Calculations on HfTiCu (I4mm) (+3% uniaxial strain along [100]) with r2SCAN (remark: without LO-TO splitting) yield a top zone-centre optical mode of 247 cm⁻¹.

With HSE06, we obtain for hexagonal MoRhNi (P6_3/mmc, No. 194) (remark: doubtful; without LO-TO splitting) a top zone-centre optical mode of 261 cm⁻¹.

Calculations on tetragonal TlHCl (I4/mmm, No. 139) with r2SCAN (remark: without LO-TO splitting) yield a top zone-centre optical mode of 4358 cm⁻¹.

With r2SCAN, we obtain for orthorhombic Ag2GeTe2S (Cmc2_1, No. 36) (remark: without LO-TO splitting) a top zone-centre optical mode of 314 cm⁻¹.

Calculations on Si3C (Imm2) with PET-OMat-S (machine-learned potential) (remark: without LO-TO splitting) yield a top zone-centre optical mode of 645 cm⁻¹.

With r2SCAN, we obtain for orthorhombic CdZnSeTe (I2_12_12_1, No. 24) (under 2 GPa pressure) (remark: without LO-TO splitting) a top zone-centre optical mode of 209 cm⁻¹.

With HSE06, we obtain for tetragonal Cs2SeI4 (I4/mmm, No. 139) (+2.4% equibiaxial strain in (001), other strain components zero) (remark: without LO-TO splitting) a top zone-centre optical mode of 136 cm⁻¹.

Calculations on orthorhombic HgMn3STe3 (Amm2, No. 38) with MACE-MPA-0 (machine-learned potential) (remark: not the ground state; without LO-TO splitting) yield a top zone-centre optical mode of 274 cm⁻¹.

With PBEsol, we obtain for SrIn5 (P6/mmm) (+3.38% shear strain between [11-20] and [0001]) (remark: without LO-TO splitting) a top zone-centre optical mode of 132 cm⁻¹.

Calculations on tetragonal Mg2Hg3Te5 (I-4m2, No. 119) with r2SCAN (remark: without LO-TO splitting) yield a top zone-centre optical mode of 272 cm⁻¹.

Calculations on argutite (GeO2) (+5.4% [001]/[100] shear strain) with AM05 (remark: without LO-TO splitting) yield a top zone-centre optical mode of 812 cm⁻¹. Experimentally, unstrained GeO2 (rutile-type, P42/mnm) has a highest zone-centre phonon of 873 cm⁻¹ (300 K, micro-Raman spectroscopy).

Calculations on rhombohedral TlBiTe2 (R3m, No. 160) with PBEsol (remark: without LO-TO splitting) yield a top zone-centre optical mode of 117 cm⁻¹.

With HSE06, we obtain for tetragonal CrFeIr2 (I-4m2, No. 119) (remark: without LO-TO splitting) a top zone-centre optical mode of 294 cm⁻¹.

Calculations on Sb4Se3 (R-3m) (-1% uniaxial strain along [1-100]) with rev-vdW-DF2 (remark: without LO-TO splitting) yield a top zone-centre optical mode of 188 cm⁻¹.

Calculations on BaAu2O2 (I41/amd) with MACE-MPA-0 (machine-learned potential) (remark: without LO-TO splitting) yield a top zone-centre optical mode of 498 cm⁻¹.

Calculations on orthorhombic TaRu5 (Cmmm, No. 65) with PBEsol (remark: without LO-TO splitting) yield a top zone-centre optical mode of 240 cm⁻¹.

With r2SCAN, we obtain for rhombohedral VRuCoSi3 (R3m, No. 160) (+2% equibiaxial strain in (0001), other strain components zero) (remark: without LO-TO splitting) a top zone-centre optical mode of 349 cm⁻¹.

With r2SCAN, we obtain for Nb8Tl (Fmmm) (on the lattice of Nb8Al) (remark: without LO-TO splitting) a top zone-centre optical mode of 242 cm⁻¹.

With PET-MAD-S 1.6 (machine-learned potential), we obtain for tetragonal NbRuCo2 (P4/mmm, No. 123) (+4.5% [001]/[110] shear strain) (remark: without LO-TO splitting) a top zone-centre optical mode of 265 cm⁻¹.

With r2SCAN, we obtain for rhombohedral KBrF6 (R-3m, No. 166) (remark: without LO-TO splitting) a top zone-centre optical mode of 566 cm⁻¹. In the lab, KBrF6 (R-3) shows a highest zone-centre phonon of 566 cm⁻¹ (powder, Raman spectroscopy at room temperature).

With r2SCAN+rVV10, we obtain for trigonal Mo4S3SeTe4 (P3m1, No. 156) (+1.6% biaxial strain parallel to (0001)) (remark: without LO-TO splitting) a top zone-centre optical mode of 421 cm⁻¹.

Calculations on orthorhombic Ir2C (Pnnm, No. 58) with PBEsol (remark: without LO-TO splitting) yield a top zone-centre optical mode of 660 cm⁻¹.

Calculations on β-HfMo2O8 (+3% uniaxial deformation along [100]) with r2SCAN (remark: without LO-TO splitting) yield a top zone-centre optical mode of 1018 cm⁻¹.

Calculations on tetragonal CuPt4 (I4/m, No. 87) (+1.6% equibiaxial strain in (001), other strain components zero) with PBEsol (remark: without LO-TO splitting) yield a top zone-centre optical mode of 172 cm⁻¹.

With PET-OMat-S (machine-learned potential), we obtain for tetragonal AgCuZnPbSe4 (I-4, No. 82) (remark: without LO-TO splitting) a top zone-centre optical mode of 192 cm⁻¹.

Calculations on chalcopyrite MgGeP2 (+2% biaxial strain parallel to (100)) with PBEsol (remark: without LO-TO splitting) yield a top zone-centre optical mode of 372 cm⁻¹.

With PBEsol, we obtain for TiAl3-type Pd3In (+0.75% uniaxial deformation along [110]) (remark: without LO-TO splitting) a top zone-centre optical mode of 207 cm⁻¹.

Calculations on tetragonal V2RhGa (P4/mmm, No. 123) with PBEsol (remark: without LO-TO splitting) yield a top zone-centre optical mode of 285 cm⁻¹.

With MACE-MPA-0 (machine-learned potential), we obtain for hexagonal BaPt3Ag2 (P6/mmm, No. 191) (constrained to the BaPt3Cu2 lattice) (remark: without LO-TO splitting) a top zone-centre optical mode of 283 cm⁻¹.

With CHGNet 0.3.0 (machine-learned potential), we obtain for Pd8TeS (P-4) (-1.6% biaxial strain in the (001) plane) (remark: without LO-TO splitting) a top zone-centre optical mode of 231 cm⁻¹.

With PET-MAD-S 1.6 (machine-learned potential), we obtain for triclinic In6N2P2SbAs (P1, No. 1) (remark: without LO-TO splitting) a top zone-centre optical mode of 509 cm⁻¹.

With r2SCAN, we obtain for ZnB2O4 (C2/c) (remark: without LO-TO splitting) a top zone-centre optical mode of 1135 cm⁻¹.